First-principles data

We ran r2SCAN+rVV10 on Ni$_{2}$BiSbO$_{8}$ (Imm2) and found that its net magnetic moment μ is 0.17 μB/atom.
When InGaO$_{3}$ (Cmc2$_{1}$) (-1% biaxial strain in the (010) plane) is calculated with r2SCAN+D3(BJ), the CBM effective mass is 0.24 m₀.
When Al$_{8}$N$_{7}$As (Fmm2) is calculated with PBEsol, the formation energy is -1.20 eV atom⁻¹.
We ran HSE06 on Li$_{5}$HCl$_{4}$ (I4/mmm) (+1% uniaxial strain along [110]) and found that its calculated band gap is 5.85 eV.
When Y$_{2}$ScGaN$_{4}$ (C2/m) (on the lattice of Y2ScInN4) is calculated with HSE06, the calculated band gap is 1.66 eV.
When rutile GeO2 (P42/mnm) (+1% uniaxial strain along [100], other dimensions held) is calculated with PBE0@PBE, the calculated minimum direct band gap is 4.066 eV. Experiment gives unstrained GeO2 (rutile, P42/mnm) a band gap of 4.68 eV (10 K, optical absorption).
When CeAuOS (Cmme) (+5.4% shear strain between [010] and [001]) is calculated with HSE06, the maximum site-projected spin moment is 0.948 μ_B.
When tetragonal molybdenum monoboride is calculated with HSEsol, the calculated band gap is 0.00 eV. In experiments on MoB (I41/amd), the band gap is 0 eV (α, metallic, no gap).
We ran PBEsol on YGaCl$_{6}$ (Fm-3m) (remark: doubtful) and found that its orientationally averaged effective hole mass (harmonic average) is 1.522 m₀.
When UPd2Si2 (I4/mmm, tetragonal) is calculated with SevenNet-l3i5 (machine-learned potential), the volume is 17.1 Å^3/atom. As measured, it has a volume of 17.67 Å³/atom (diffraction).
We ran AM05 on M'-yttrium orthotantalate and found that its CBM effective mass is 1.68 m₀.
When Co$_{2}$Ni$_{9}$As (P4/mmm) (-0.8% biaxial strain in the (001) plane) is calculated with CHGNet 0.3.0 (machine-learned potential), the energy difference ΔE with respect to the unstrained lattice is 0.609 meV per atom and the average of the two in-plane principal stresses (tension taken as positive) is -1.151 GPa.
When Pb2HFBr2 (P-4m2, tetragonal) is calculated with LDA, the CBM effective mass is 0.36 m₀.
When rock-salt TaC (Fm-3m) is calculated with LAK, the density of states within about 0.2 eV of the Fermi energy is 0.292 states/eV per atom and the average electron speed at the Fermi level is 10.39 10⁵ m/s.
When copper indium disulfide (Aem2) is calculated with PBEsol (remark: doubtful: it relaxed to a cell whose proportions differ from the given one's by over 8%), the calculated band gap is 0.00 eV. Measurements on CuInS2 (chalcopyrite, I-42d) find a band gap of 1.55 eV.
When Fe$_{5}$Co$_{4}$Pd (P4/mmm) is calculated with MACE-MPA-0 (machine-learned potential), the volume is 12.2 Å^3/atom.
When U$_{4}$Te$_{3}$O$_{4}$ (I4/mmm) (+3% uniaxial strain along [001]) is calculated with optPBE-vdW (remark: doubtful), the density of states within about 0.4 eV of the Fermi energy is 1.693 states/eV per atom and the spin polarisation in the vicinity of the Fermi level is 95.20 %.
We ran r2SCAN on CsKTeF$_{6}$ (P312) and found that its calculated minimum direct band gap is 4.548 eV.
We ran AM05+U on LiZnBN$_{2}$ (I-4m2) and found that its CBM effective mass is 0.45 m₀.
We ran GAM on Cs2SiH6 (Fm-3m) and found that its lowest q = 0 optical phonon frequency ν$_{opt}$ (minus sign if imaginary) is 62.82 cm^-1, its average high-frequency dielectric constant is 2.937, its n$_{avg}$ (long-wavelength limit, mean over directions) is 1.714 and its birefringence (n$_{e}$ − n$_{o}$) is 0.000.
When Pd$_{9}$CuSn$_{2}$ (P4/mmm) is calculated with PBEsol, the optical reflectivity at a wavelength of 589 nm is 66.48 %, the refractive index at 589 nm is 2.319, the optical constant k at λ = 589 nm is 4.081 and the optical constant k at λ = 193 nm is 1.604.
When Cr$_{3}$Pd (Pm-3n) is calculated with r2SCAN, the density is 8.841 g/cm^3, the average nearest-neighbour interatomic distance is 2.378 Å, the a is 4.619 Å and the avg. NN distance at the Cr site (14 neighbors) is 2.684 Å.
When MgSc3O (Pm-3m) is calculated with optB86b-vdW, the density of states within about 0.2 eV of the Fermi energy is 0.557 states/eV per atom.
When Ti$_{4}$FeAl$_{2}$O (P-3m1) is calculated with SevenNet-l3i5 (machine-learned potential), the polycrystalline shear modulus in the Voigt-Reuss-Hill approximation is 39.58 GPa, the VRH Young's modulus is 105.3 GPa, the elastic tensor component C$_{11}$ is 145.8 GPa, the elastic tensor component C$_{12}$ is 84.80 GPa, the elastic tensor component C$_{13}$ is 70.04 GPa and the elastic tensor component C$_{33}$ is 190.5 GPa.
When Ti$_{6}$Si$_{2}$BC (C2/m) is calculated with r2SCAN, the formation energy is -0.76 eV atom⁻¹.
When zirconium titanate (I4$_{1}$md) (at 3 GPa) is calculated with PBEsol, the relative volume change is -1.377 %.
When BaPt$_{4}$O$_{8}$ (R-3m) is calculated with r2SCAN-L (remark: doubtful: it includes the strain energy of another functional's geometry), the formation energy is -0.86 eV atom⁻¹.
We ran WC on Ni$_{3}$Cd (I4/mmm) and found that its density of states within about 0.2 eV of the Fermi energy is 1.346 states/eV per atom, its average electron speed at the Fermi level is 1.817 10⁵ m/s, its spin polarisation in the vicinity of the Fermi level is -57.55 % and its maximum site-projected spin moment is 0.402 μ_B.
When SrAuO$_{2}$ (C2/m) (-1.5% uniaxial strain along [010]) is calculated with evGW@r2SCAN, the calculated band gap is 3.67 eV.
We ran r2SCAN+rVV10 on Bi$_{2}$SeTe$_{2}$ (R3m) and found that its volume is 33.0 Å^3/atom.
We ran vdW-DF3-opt2 on NbPtSi (Imma) and found that its density of states within about 0.2 eV of the Fermi energy is 0.449 states/eV per atom.
When EuPd (Cmcm) is calculated with PET-OMat-S (machine-learned potential), the formation energy is -0.72 eV atom⁻¹.